First-principles data

We ran r²SCAN+D4 on monoclinic TiGe2F6 [#12] and found that its mean atomic volume is 16.2 Å^3/atom.

We ran r²SCAN+rVV10 with independent particles and HSE06's gap, at long wavelengths on orthorhombic InSnO3F [#38] and found that its independent-particle birefringence Δn in the long-wavelength limit is 0.105 and its index of refraction n(λ → ∞) at the independent-particle level is 1.86.

We ran r²SCAN's bands with HSE06's correction to the gap (with spin-orbit coupling) on tetragonal HoAgPF [#129] (temperature: 300, doping: 20) (remark: 4f levels left out) and found that its calculated bandgap including spin-orbit coupling (negative if the bands overlap) is 0.69 eV.

When monoclinic TcO3F [#14] is calculated with r²SCAN+rVV10, the calculated Kane energy parameter of the lowest vertical band-to-band transition is 0.56 eV.

We ran the Bethe-Salpeter equation (on r²SCAN's bands, from G0W0's gap) on monoclinic Ca2ZnWO6 [#14] (gap: G0W0) and found that its calculated lowest dipole-allowed excitonic transition energy (using the G_0W_0 gap) is 4.52 eV.

When GaF3 [R-3c] is calculated with HSE06+D3, the mean atomic volume is 11.6 Å^3/atom. When it is measured, the volume is 11.77 Å³/atom (293 K, diffraction).

We ran r²SCAN, for the best-conducting or the mean polarisation on orthorhombic Nb2N3 [#71] and found that its lowest plasmon energy for the electric field along the most conductive direction or averaged over directions is 13.82 eV.

When tetragonal RbBr2F [#123] is calculated with G0W0 with spin-orbit coupling, the calculated VBM–CBM gap is 4.29 eV.

When ZnIn2Se4 [I-4] is calculated with HSE06 hybrid DFT, the calculated VBM–CBM gap is 1.94 eV. In the lab, ZnIn2Se4 (I-4) shows a band gap of 1.82 eV.

We ran r2SCAN meta-GGA on orthorhombic Cr8Al3B6 [#65] and found that its incompressibility is 180 GPa.

When rhombohedral NdOF [#166] is calculated with r²SCAN+rVV10, the E_f is -4.16 eV atom⁻¹. When it is measured, the formation enthalpy is -1202 kJ/mol, or -4.152 eV/atom (powder, 298 K, oxide melt drop solution calorimetry).

When hexagonal CuReN2 [#194] is calculated with r2SCAN meta-GGA, the incompressibility is 273 GPa.